Computed values

zinc tungsten oxide (ZnWO4) (#13), Hf replacing W, sublattice concentration 1/4
functional: MS1
theoretical largest spacing between adjacent energy levels near the Fermi level: 3.199 eV
theoretical HOMO-LUMO energy gap ΔE_HL: 0.000 eV

HP-bismuth trioxide, Pd replacing Bi (5-fold site), 12.5% Pd doping
functional: DD-RSH-CAM
theoretical largest spacing between adjacent energy levels near the Fermi level: 2.577 eV
theoretical HOMO-LUMO energy gap ΔE_HL: 2.577 eV
total spin moment per cell: 1 μB
largest single-site spin moment (m_max): 0.603 μB
experiment: undoped Bi2O3 (P21/c): band gap = 2.9 eV

CsTe4 (#14), neutral Te interstitial, 40 atoms per supercell
functional: DFT (PBEsol)
theoretical largest spacing between adjacent energy levels near the Fermi level: 0.309 eV
theoretical HOMO-LUMO energy gap ΔE_HL: 0.309 eV

RbZn2BO3Cl2 (#155), Cd replacing Zn, 12.5% Cd doping
functional: optB88-vdW
theoretical largest spacing between adjacent energy levels near the Fermi level: 3.695 eV
theoretical HOMO-LUMO energy gap ΔE_HL: 3.695 eV
experiment: undoped RbZn2BO3Cl2 (R32): optical gap = 6.26 eV (UV absorption)